Computed values

Y$_6$LuScO$_2$ in Fm-3m, no. 225; rev-vdW-DF2 (remark: doubtful: it includes the strain energy of another functional's geometry); heat of formation -1.21 eV per atom
TiNb$_2$Sn in P4$_2$/mmc, no. 131; BEEF-vdW; heat of formation -0.18 eV per atom
NaAgAl2S4 in I-4, +2% biaxial strain in the (001) plane, other dimensions held; DFT (r2SCAN) (remark: without LO-TO splitting); top zone-centre optical mode 428 1/cm
Mg$_2$PbS$_3$ in P-3m1, no. 164, +2% (0001) biaxial strain; M05; calculated minimum direct band gap 3.134 eV
Cu3SnTe4 in I-42m; mBEEF (remark: doubtful: it includes the strain energy of another functional's geometry); heat of formation -0.20 eV per atom
PdTl$_2$Br$_6$ in Fm-3m, no. 225; rMS-RPBEl; electron band mass 0.66 m_e
BaGa$_2$Sn$_3$ in P6/mmm, no. 191; SevenNet-0 (machine-learned potential); single-crystal elastic constant C44 5.64 GPa; Voigt-Reuss-Hill Poisson ratio ν$_{VRH}$ 0.415; aggregate compressional wave velocity V$_P$ 2.778 km/s; S-wave velocity of the polycrystalline material 1.057 km/s; elastic Debye temperature θ$_D$ 116.2 K
Sr$_2$CdO$_3$ in Imm2, no. 44, +0.8% (001) biaxial strain; DSH; calculated minimum direct band gap 4.306 eV
AuAlS2 in P2/c, +2.25% uniaxial strain along [001]; DFT-PBEsol; volume per atom 18.7 A^3/atom
Ti$_2$V$_3$Cr in R-3m, no. 166; DFT (r2SCAN); density of states N(E) averaged over approximately E$_F$ ± 0.2 eV 1.526 states/eV per atom
YPt$_2$Al in R-3m, no. 166; PBEsol+SOC; density of states N(E) averaged over approximately E$_F$ ± 0.2 eV 0.464 states/eV per atom; mean Fermi speed 5.753 10⁵ m/s
HfTiZnIn in P4mm, no. 99, -1.2% (001) biaxial strain; r2SCAN+SOC; volume per atom 18.1 A^3/atom
InTlBi2 in I-42d; hybrid DFT (HSE06); calculated band gap 0.00 eV
CuGaC$_4$N$_4$ in P-43m, no. 215; r2SCAN+D3(BJ)-ATM; calculated band gap 3.36 eV
Zr3NiO in Cmcm, -1% biaxial strain in the (001) plane; DFT (LDA); calculated band gap 0.00 eV
rhombohedral Ba$_2$BiSbO$_6$, -1% (0001) biaxial strain; DFT-PBEsol; volume per atom 15.4 A^3/atom [experimental value: unstrained Ba2BiSbO6 (R-3): volume 15.66 Å³/atom (diffraction)]
K$_2$HgSe in Fm-3m, no. 225; DFT (r2SCAN); electron band mass 0.40 m_e
Na$_2$LiO$_3$ in Cm, no. 8; DFT (LDA) (remark: doubtful: it includes the strain energy of another functional's geometry); heat of formation -1.40 eV per atom
SrMgGa2 in Fm-3m; DFT-PBEsol; volume per atom 22.8 A^3/atom
Ge$_3$Pb$_3$C$_2$ in R3m, no. 160; MACE-MPA-0 (machine-learned potential); heat of formation 0.57 eV per atom
L10 NiPd; DFT (r2SCAN) (remark: doubtful); volume per atom 12.9 A^3/atom
bulk Janus 3R-MoSSe; DD-RSH-CAM; calculated band gap 1.32 eV [experimental value: MoSSe (P3m1): optical gap 1.78 eV (film, 1 layer, 0 K, photoluminescence of the neutral exciton)]
CaCuGe in P-6m2; WC (remark: doubtful); density of states N(E) averaged over approximately E$_F$ ± 0.2 eV 0.391 states/eV per atom; mean Fermi speed 6.036 10⁵ m/s
Si$_3$Ge in C2/m, no. 12; MS1; calculated band gap 0.77 eV